DFT results

With hybrid DFT (HSE06), we obtain for Sr2Cu [I4/mmm] a formation energy of 0.0 eV per atom.
Calculations on TlCdRhCl$_{6}$ [P312, #149] with HISS+SOC yield an elastic Debye temperature of 155.7 K.
With DFT-PBEsol, we obtain for LaTeSe2O [P4/nmm] (remark: without LO-TO splitting) a highest zone-center phonon of 438 cm⁻¹.
Calculations on Ag2La3In [P4/mmm] (on the lattice of Mg2La3In) with r2SCAN+rVV10 (remark: doubtful: the average over energy may be far from the value at the Fermi level itself, and can even change the other way) yield a density of states within about 0.2 eV of the Fermi level of 1.021 states/eV per atom.
Calculations on MgZn$_{2}$S$_{2}$Te [Imm2, #44] with BEEF-vdW yield a hole mass (harmonic mean over directions) of 0.628 m_e.
Experimentally, InGa2N3 (alloy, P63mc) has an electron mobility of 65 cm²/(V s) (film, doped, 300 nm, 1.7e+19 carriers per cm³, along c, 295 K, Hall mobility, mid-infrared optical Hall effect). Calculations on InGa$_{2}$N$_{3}$ [I-4m2, #119] (+3% [001] uniaxial strain) with PBEsol on HSE06 bands with spin–orbit coupling yield an electron mobility at 300 K (mean over directions) of 2388 cm²/(V s), an electron mobility at 300 K (along the stress) of 2440 cm²/(V s), an electron mobility at 300 K (across the stress, on average) of 2362 cm²/(V s), a hole mobility at 300 K (mean over directions) of 116.7 cm²/(V s), a hole mobility at 300 K (along the stress) of 102.3 cm²/(V s) and a hole mobility at 300 K (across the stress, on average) of 124.0 cm²/(V s).
Calculations on Ti$_{2}$PdN [R3m, #160] with hybrid DFT (HSE06) yield a formation energy of -1.2 eV per atom.
With DFT (r2SCAN), we obtain for Ru$_{2}$AuAl$_{3}$ [Cmmm, #65] a density of states within about 0.2 eV of the Fermi level of 0.189 states/eV per atom, a Drude plasma energy (mean over directions) of 4.199 eV and a resistivity times mean free path, ρλ (mean over directions) of 22.70 10⁻¹⁶ Ω m².
With hybrid DFT (HSE06), we obtain for WNbS$_{2}$Se$_{2}$ [Cm, #8] a density of states within about 0.4 eV of the Fermi level of 0.332 states/eV per atom.
Calculations on Sc3O [P6322] with hybrid DFT (HSE06) yield a theoretical band gap of 0.0 eV.
Calculations on K$_{2}$Al$_{2}$SeS$_{3}$ [P1, #1] with DFT (r2SCAN) yield a static dielectric constant of 7.
Calculations on FePtNi$_{2}$N [P4/mmm, #123] with DFT (LDA) (remark: not the ground state) yield a theoretical band gap of 0.0 eV.